{"compound": "CuPt-ordered GaInAs2", "space_group": "R3m, no. 160", "method": "MACE-MPA-0 (machine-learned potential)", "atomic volume [Å³ per atom]": 27}
{"compound": "mercury oxide", "space_group": "P3221, no. 154", "system": "+1.5% biaxial strain in the (0001) plane", "method": "DFT-LDA", "atomic volume [Å³ per atom]": 16, "measured": "unstrained HgO (Imm2): volume = 16.13 Å³/atom (diffraction)"}
{"compound": "GaAl2N3", "space_group": "P-3m1, no. 164", "system": "+1.2% biaxial strain in the (10-10) plane", "method": "DFT (PBEsol)", "atomic volume [Å³ per atom]": 9}
{"compound": "Co4Pt3Pd", "space_group": "Pmmm", "system": "at 12 GPa", "method": "DFT (PBEsol)", "atomic volume [Å³ per atom]": 12}
{"compound": "Ba2PbTiO6", "space_group": "P4mm, no. 99", "method": "SevenNet-0 (machine-learned potential)", "atomic volume [Å³ per atom]": 15}
{"compound": "RbKAu2", "space_group": "Fm-3m, no. 225", "system": "at 2 GPa", "method": "DFT (PBEsol)", "atomic volume [Å³ per atom]": 28}
{"compound": "Co3Ni", "space_group": "P63/mmc, no. 194", "method": "EAM (force field)", "atomic volume [Å³ per atom]": 11}
{"compound": "rock-salt YS", "space_group": "Fm-3m", "system": "at 0.5 GPa", "method": "DFT (PBE)", "atomic volume [Å³ per atom]": 21, "measured": "YS (Fm-3m) at ambient pressure: volume = 20.65 Å³/atom (diffraction)"}
{"compound": "cubic boron monophosphide", "method": "r2SCAN+D3(BJ)", "atomic volume [Å³ per atom]": 12, "measured": "volume = 11.68 Å³/atom (diffraction)"}
{"compound": "GdPrNi7P4", "space_group": "Pmn21, no. 31", "method": "PBE+U", "atomic volume [Å³ per atom]": 14}
{"compound": "anatase (titania)", "method": "r2SCAN meta-GGA", "atomic volume [Å³ per atom]": 11, "measured": "volume = 12.01 Å³/atom (diffraction)"}
{"compound": "HfTa3C2N2", "space_group": "P3m1, no. 156", "system": "-0.8% uniaxial strain along [0001]", "method": "DFT (PBE)", "atomic volume [Å³ per atom]": 12}
{"compound": "cubic boron antimonide", "method": "MACE-MPA-0+D3(BJ) (machine-learned potential)", "atomic volume [Å³ per atom]": 18}
{"compound": "NaCl-type sodium hydride", "method": "DFT (PBE)", "atomic volume [Å³ per atom]": 14, "measured": "volume = 14.53 Å³/atom (diffraction)"}
{"compound": "HfNbSe4", "space_group": "P2/m, no. 10", "system": "at 1 GPa", "method": "PBE+D3(BJ)", "atomic volume [Å³ per atom]": 22}
{"compound": "PbSiGe2", "space_group": "P-4m2, no. 115", "method": "PET-OMat-S (machine-learned potential)", "atomic volume [Å³ per atom]": 27}
{"compound": "caesium silver indium chloride double perovskite", "system": "at 1.5 GPa", "method": "DFT (PBE)", "atomic volume [Å³ per atom]": 29, "measured": "Cs2AgInCl6 (Fm-3m) at ambient pressure: volume = 28.68 Å³/atom (213 K, diffraction)"}
{"compound": "matlockite (PbFCl)", "space_group": "P4/nmm", "system": "-1% biaxial strain in the (100) plane", "method": "DFT (PBEsol)", "atomic volume [Å³ per atom]": 20, "measured": "unstrained PbFCl (P4/nmm): volume = 20.32 Å³/atom (diffraction)"}
{"compound": "HfSi7C8", "space_group": "P3m1, no. 156", "method": "DFT (PBE)", "atomic volume [Å³ per atom]": 11}
{"compound": "orthorhombic silicon(IV) sulfide", "method": "r2SCAN+rVV10", "atomic volume [Å³ per atom]": 24, "measured": "volume = 24.65 Å³/atom (diffraction)"}
{"compound": "Sr2FeNbO6", "space_group": "P4/mmm", "system": "+4.5% biaxial strain in the (110) plane", "method": "DFT (PBEsol)", "atomic volume [Å³ per atom]": 13}
{"compound": "6H-carborundum", "space_group": "P63mc, no. 186", "system": "+1% biaxial strain in the (0001) plane", "method": "GFN1-xTB (tight binding)", "atomic volume [Å³ per atom]": 11, "measured": "unstrained SiC (6-layer polytype, P63mc): volume = 10.36 Å³/atom (diffraction)"}
{"compound": "PtNiGeSi", "space_group": "Pm, no. 6", "system": "at 7.5 GPa", "method": "PET-OMAD-S (machine-learned potential)", "atomic volume [Å³ per atom]": 13}
{"compound": "body-centered cubic platinum", "method": "DFT-LDA", "atomic volume [Å³ per atom]": 15, "measured": "Pt (Fm-3m): volume = 15.09 Å³/atom (diffraction)"}
{"compound": "L12 Ni3Fe", "space_group": "Pm-3m", "method": "DFT (PBE)", "atomic volume [Å³ per atom]": 11, "measured": "volume = 11.14 Å³/atom (diffraction)"}
{"compound": "HfZrW3Ti3Si8", "space_group": "Pmm2, no. 25", "system": "+2.4% biaxial strain in the (001) plane", "method": "DFT (PBE)", "atomic volume [Å³ per atom]": 16}
{"compound": "TlNaI2", "space_group": "P4/mmm", "method": "RPBE", "atomic volume [Å³ per atom]": 40}
{"compound": "Y2ScAsN4", "space_group": "Pmm2, no. 25", "method": "DFT (PBE)", "atomic volume [Å³ per atom]": 16}
{"compound": "Zn4S3Te", "space_group": "Cm", "system": "-3% biaxial strain in the (001) plane", "method": "DFT (PBE)", "atomic volume [Å³ per atom]": 22}
{"compound": "Ti2Nb4C3", "space_group": "P-3m1, no. 164", "method": "PET-OMat-S (machine-learned potential)", "atomic volume [Å³ per atom]": 14}
{"compound": "CaFe2Ga3", "space_group": "Cmcm, no. 63", "method": "DFT (PBE)", "atomic volume [Å³ per atom]": 17}
{"compound": "CsAgPb2Br6", "space_group": "P4/mmm, no. 123", "method": "PET-OMAD-S (machine-learned potential)", "atomic volume [Å³ per atom]": 39}